r2SCAN run on ordered In0.5Ga0.5As [I-42m, No. 121], Pb at the Ga position (site 2 of 2), x_Pb = 12.5% finished: lattice constant a = 5.956 Å, c = 23.67 Å, average bond length at the dopant site (4 nearest neighbors) = 2.763 Å, volume change per atom = 2.882 %
HSE06 run on Bi2S3 [R-3c, No. 167] finished: lattice constant a = 7.227 Å, c = 18.53 Å, density = 6.112 g/cm^3, average nearest-neighbor distance = 2.744 Å, minimum interatomic distance = 2.744 Å [experimental value: Bi2S3 (Pnma): density = 6.73 g/cm³]
r2SCAN run on NbAu3 [P4/mmm], Zn substituting for Au (next to 8 Au and 4 Nb), 1 in 24 finished: lattice constant a = 2.904 Å, c = 8.250 Å, average bond length at the dopant site (12 nearest neighbors) = 2.878 Å, volume change per atom = -0.525 %
r2SCAN run on L10 CuNi [P4/mmm, No. 123], Co at the Ni position, on 1 of 16 sublattice sites finished: lattice constant a = 2.479 Å, c = 3.567 Å, average bond length at the dopant site (12 nearest neighbors) = 2.500 Å, volume change per atom = 0.607 %
r2SCAN run on Al6P2As3Sb [Pmm2, No. 25] finished: lattice constant a = 4.028 Å, unit-cell parameter b = 4.028 Å, c = 17.06 Å
r2SCAN run on hexagonal ZrO [P-62m, No. 189], Ru at the Zr position (6-fold site), on 1 of 18 sublattice sites finished: lattice constant a = 5.310 Å, c = 3.169 Å, average bond length at the dopant site (6 nearest neighbors) = 2.337 Å, volume change per atom = 0.047 %
r2SCAN run on In9Rh2 [P2_1/c, No. 14], Co at the Rh position, on 1 of 8 sublattice sites finished: lattice constant a = 6.997 Å, unit-cell parameter b = 7.048 Å, c = 9.741 Å, average bond length at the dopant site (9 nearest neighbors) = 2.745 Å, volume change per atom = -0.468 %
r2SCAN run on wurtzite InAs [P6_3mc, No. 186], Li at the In position, on 1 of 18 sublattice sites finished: lattice constant a = 4.283 Å, c = 7.090 Å, average bond length at the dopant site (4 nearest neighbors) = 2.523 Å, volume change per atom = -1.110 %
r2SCAN run on Al7P6Sb [R3, No. 146], Si at the P position (site 2 of 2), on 1 of 24 sublattice sites finished: lattice constant a = 10.41 Å, c = 9.685 Å, average bond length at the dopant site (4 nearest neighbors) = 2.434 Å, volume change per atom = 0.459 %
PBEsol run on Co2Si [Pnma, No. 62] finished: lattice constant a = 4.807 Å, unit-cell parameter b = 3.670 Å, c = 6.973 Å [experimental value: a = 4.906, b = 3.729, c = 7.09 Å (powder, Guinier X-ray diffraction, on the paper's own axes)]
HSE06 run on ordered Cd0.75Zn0.25S [Pm, No. 6], Te at the S position (site 1 of 8), x_Te = 12.5% finished: lattice constant a = 7.199 Å, unit-cell parameter b = 4.123 Å, c = 13.73 Å, average bond length at the dopant site (4 nearest neighbors) = 2.729 Å, volume change per atom = 4.458 %
HSE06 run on powellite (MoCaO4), Sr at the Ca position, x_Sr = 25% finished: lattice constant a = 5.289 Å, c = 11.61 Å, average bond length at the dopant site (8 nearest neighbors) = 2.556 Å, volume change per atom = 3.149 %
r2SCAN run on BiLa2SbTe2 [P-4m2, No. 115] finished: lattice constant a = 4.460 Å, c = 9.749 Å
r2SCAN+D3(BJ) run on ordered Ga0.875Al0.125Se0.625S0.375 [P3m1, No. 156], In at the Ga position (site 4 of 7), on 1 of 21 sublattice sites finished: lattice constant a = 3.701 Å, c = 31.89 Å, average bond length at the dopant site (4 nearest neighbors) = 2.542 Å, volume change per atom = 0.864 %
HSE06 run on MgVO3 [Cmcm], P substituting for O (2-fold site), 1 in 18 finished: lattice constant a = 5.257 Å, unit-cell parameter b = 10.37 Å, c = 5.206 Å, mean separation between the doped site and its nearest neighbour (NN) = 2.015 Å, volume change per atom = 2.710 %
r2SCAN run on fergusonite NbLuO4 [C2/c, No. 15], La at the Lu position, on 1 of 4 sublattice sites finished: lattice constant a = 7.142 Å, unit-cell parameter b = 10.99 Å, c = 5.114 Å, average bond length at the dopant site (8 nearest neighbors) = 2.454 Å, volume change per atom = 4.217 %